Calculated properties

| Compound | Symmetry | System | Method | Remark | Result | expt. |
|---|---|---|---|---|---|---|
| WMoSi2C4 | P3m1, No. 156 | P3m1-type order, 10% pairs of dissimilar atoms | r²SCAN | - | density of states within about 0.4 eV of the Fermi level 0.356 states/eV per atom | - |
| Ca2Bi | I4/mmm | - | PET-MAD-S 1.6 (machine-learned potential) | - | elastic constant C44 22.85 GPa; Poisson's ratio (Hill average) 0.184; longitudinal speed of sound in a polycrystal 3.637 km/s; transverse speed of sound in a polycrystal 2.263 km/s; elastic Debye temperature 231.8 K | - |
| ordered HfSe0.75S1.25 | - | nanosheet | RPBE | - | computed smallest direct gap 0.748 eV | - |
| LiAgNiTe2 (lithium silver nickel telluride) | C2/m, No. 12 | - | PET-OMat-S (machine-learned potential) | - | volume 25.6 Å³ per atom | - |
| AgCuGa2Se4 (silver copper gallium selenide) | I-4, No. 82 | (001) plane strained biaxially by -2% | PBE | - | volume 23.8 Å³ per atom | - |
| ordered Sn0.5Ge0.5Se | R-3m, No. 166 | uniaxially strained by +3.6% along [11-20] | PBEsol | - | volume 24.2 Å³ per atom | - |
| Y2Pt8GaAl intermetallic | Cmmm, No. 65 | - | r²SCAN | doubtful: it includes the strain energy of another functional's geometry | formation energy -1.01 eV per atom | - |
| TlBi2 | P6/mmm | - | PET-OMAD-S (machine-learned potential) | - | bulk modulus 45 GPa | - |
| 2H-Si0.5Ge0.5 | - | - | PBE | - | formation energy 0.04 eV per atom | - |
| GeSi7 | R3 | -1.5% biaxial strain in the (0001) plane | PET-OMat-S (machine-learned potential) | - | volume 18.4 Å³ per atom | - |
| MgHfFe2Pt2 intermetallic | Imm2, No. 44 | +2% biaxial strain in (001), no Poisson relaxation | PBE | - | density of states within about 0.2 eV of the Fermi level 0.713 states/eV per atom; spin polarisation near the Fermi level -30.85 %; largest spin moment on one atom 2.531 μB; energy relative to the unstrained cell 13.12 meV/atom; mean in-plane stress, positive in tension 6.537 GPa | - |
| FeCoNi intermetallic | P3m1, No. 156 | uniaxially strained by +1.5% along [0001] | PBEsol | - | computed band gap 0.00 eV | - |
| alpha-lithium nitride | - | (0001) plane strained biaxially by -1% | HSE06 | - | computed band gap 2.00 eV | unstrained Li3N (P6/mmm): band gap = 2.2 eV (300 K) |
| Al6Te7 (aluminum telluride) | P21/m, No. 11 | - | PBEsol | - | density of states within about 0.4 eV of the Fermi level 0.195 states/eV per atom | - |
| PtPdSi2 (platinum palladium silicide) | P21/m, No. 11 | - | r²SCAN | - | formation energy -0.62 eV per atom | - |
| ordered Ta0.5Nb0.5N | P-6, No. 174 | (0001) plane strained biaxially by -0.5% | LAK | doubtful | density of states within about 0.4 eV of the Fermi level 0.106 states/eV per atom | - |
| HfZrTiN3 (hafnium zirconium titanium nitride) | I4mm, No. 107 | (100) plane strained biaxially by +1.5% | PBEsol | - | computed band gap 0.00 eV | - |
| Zr5CuSn3 intermetallic | P63/mcm, No. 193 | uniaxially strained by -1.5% along [0001] | r²SCAN | - | lattice constant a 8.672 Å; lattice constant c 5.790 Å; density 7.713 g/cm³; mean distance to the nearest neighbour 2.827 Å; shortest distance from Zr to its first shell of neighbours 2.693 Å; longest distance from Zr to its first shell of neighbours 3.089 Å | unstrained Zr5CuSn3 (P63/mcm): a = 8.6, c = 5.868 Å (X-ray diffraction) |
| ZrVSiGe | Pmm2, No. 25 | - | TPSS | - | density of states within about 0.2 eV of the Fermi level 0.824 states/eV per atom; mean Fermi velocity 3.152 10⁵ m/s | - |
| InBi | P63/mmc | - | PBEsol | - | bulk modulus 48 GPa | - |
| InGa2N3 (indium gallium nitride) | P63mc, No. 186 | uniaxially strained by +1% along [11-20] | PBEsol | - | computed smallest direct gap 0.537 eV | - |
| NiNb2S5 (nickel niobium sulfide) | Cmcm, No. 63 | -2.25% biaxial strain in (010), no Poisson relaxation | PBE+D3(BJ) | - | density of states within about 0.4 eV of the Fermi level 0.296 states/eV per atom; energy relative to the unstrained cell 10.82 meV/atom; mean in-plane stress, positive in tension -4.082 GPa | - |
| In4NPAs2 | R3m, No. 160 | - | PET-OMat-S (machine-learned potential) | - | elastic constant C44 24.14 GPa; Poisson's ratio (Hill average) 0.302; Vickers hardness (empirical estimate) 3.988 GPa; longitudinal speed of sound in a polycrystal 4.163 km/s; transverse speed of sound in a polycrystal 2.216 km/s; elastic Debye temperature 251.3 K | - |
| AsGa2AlN4 | P-4m2 | at 12 GPa | r2SCAN+D4 | - | volume 11.3 Å³ per atom | - |